Computed values

Formula, Space group, Case, Theory, Calculated bandgap energy [eV], lab value
GaAl3P4, Cc, -, PBE0, 3.0, -
MnFeB2, -, "film with its surfaces parallel to the (100) planes, ~7 Å thick, indexed on the ordered crystal's axes, outermost Fe replaced by Ru", DFT-r2SCAN, 0.0, -
SnSSe, "P3m1, #156", "2D slab, 2L", PBE+D3, 0.8, "SnSSe (alloy, P-3m1): band gap 1.59 eV (nanostructure, diffuse reflectance)"
Pb3SSeTe, "I4mm, #107", -, DFT-PBEsol, 0.3, -
SnSi5, P3m1, "(11-20) surface, 7.9 Å film, hydrogen-capped", DFT-r2SCAN, 1.4, -
ZrGe, "P63/mmc, #194", "(10-10)-oriented surface, 6.6 Å thick film", DFT-PBE, 0.0, "bulk ZrGe (Pnma): band gap 0 eV (metallic, no gap)"
Fe2SSe, "P4mm, #99", "2D slab, 1-layer", DFT-PBE, 0.0, -
Rb4HCl3, "P4/mmm, #123", "(110)-oriented surface, 6.5 Å thick film", HSE06@PBE, 3.9, -
Ti2PtNiSi2, "Pmn21, #31", -, DFT-PBEsol, 0.0, -
berndtite (SnS2), "P-3m1, #164", "2D slab, 4L", LDA (VWN), 1.2, SnS2 (P-3m1): band gap 2.27 eV (monolayer)
LaB5C, "P4mm, #99", -, DFT-PBE, 0.0, -
FeSi-type RuSi, P213, "(001) surface, 11.7 Å film", DFT-r2SCAN, 0.0, bulk RuSi (P213): band gap 0.26 eV (electrical transport)
P2Te3, Pnma, "(010) surface, 3.8 Å film", DFT-PBEsol, 1.2, -
orthorhombic GeS, Pnma, "sheet, 3 layers", HSE06@PBE, 1.9, "GeS (Pnma): band gap 1.6 eV (nanostructure, 60 layers, absorption edge)"
YAlN2, P3m1, -, HSEsol, 2.9, -
Mg3ZnTe4, Cmmm, -, LAK, 0.7, -